Computed values

ZrTe2 (zirconium ditelluride) [R-3m] by rVV10 => atomic volume 32.4 A^3/atom
Li2CdSiSe4 [I-4] by r2SCAN+D3(BJ) => atomic volume 23.7 A^3/atom
orthorhombic perovskite magnesium titanate [Pnma] by HSE06 => atomic volume 9.8 A^3/atom; vs observed: MgTiO3 (R-3): volume = 10.25 Å³/atom (diffraction)
intermetallic TiRu5 [Amm2] by PBEsol => atomic volume 13.6 A^3/atom
cesium rubidium gold iodide (Cs2Rb2AuI3) [Cmmm] by rMS-RPBEl => atomic volume 61.3 A^3/atom
MoTaAlC [P63mc] by BEEF-vdW => atomic volume 13.9 A^3/atom
KGaO2 (potassium metagallate) [Pna2_1] by MACE-MPA-0+D3(BJ) (machine-learned potential) => atomic volume 15.6 A^3/atom; vs observed: KGaO2 (Pbca): volume = 15.07 Å³/atom (diffraction)
zirconium cobalt nickel silicide (ZrCoNiSi2) [I-4m2] by SevenNet-0 (machine-learned potential) => atomic volume 13.7 A^3/atom
Sn2Ge3S2Se3 [R3m] by PET-MAD-S 1.6 (machine-learned potential) => atomic volume 24.7 A^3/atom
AgAlS2 (silver aluminum sulfide) [P6_3/mmc] by r2SCAN => atomic volume 19.7 A^3/atom; vs observed: AgAlS2 (P3m1): volume = 18.14 Å³/atom (diffraction)
RbInI2 [C2/c] by PBEsol => atomic volume 44.0 A^3/atom
intermetallic LuNi4Au [F-43m] by r2SCAN => atomic volume 13.4 A^3/atom
kesterite CZTSe [I-4], (001) in-plane biaxial strain of -1% by PBEsol => atomic volume 22.5 A^3/atom; vs observed: unstrained Cu2ZnSnSe4 (I-42m): volume = 22.93 Å³/atom (diffraction)
Rb2AuBr [Fm-3m] by PET-MAD-S 1.6 (machine-learned potential) => atomic volume 35.7 A^3/atom
intermetallic PdAu5 [Cmmm] by HISS => atomic volume 17.0 A^3/atom
Ba2LiMgAu4Zn4 [C2/m] by HISS => atomic volume 22.7 A^3/atom